formula & symmetry & experimental value & functional & cell volume per atom [Å³ per atom] \\
\hline
orthorhombic intermetallic MgAu$_{3}$ & No. 63 & volume = 16.92 Å³/atom (diffraction) & DFT-r2SCAN & 17.2 \\
cubic Cs$_{2}$HgSiF$_{6}$ & No. 225 & - & DFT-r2SCAN & 20.4 \\
monoclinic cesium copper hafnium telluride CsCuHfTe$_{3}$ & No. 11 & - & r2SCAN+rVV10 & 32.8 \\
monoclinic Cs$_{3}$NpO$_{2}$Cl$_{4}$ & No. 15 & volume = 32.08 Å³/atom (diffraction) & r2SCAN+U & 32.7 \\
Na4(AsO4)(OH) & Pnma & - & DFT-r2SCAN & 12.3 \\
tetragonal intermetallic Pd$_{12}$Cu$_{3}$Ag & No. 123 & - & DFT-r2SCAN & 14.4 \\
monoclinic Ba$_{6}$As$_{2}$NSe & No. 14 & - & r2SCAN+rVV10 & 35.1 \\
orthorhombic potassium sodium strontium bromide KNaSrBr$_{4}$ & No. 74 & - & r2SCAN+rVV10 & 34.0 \\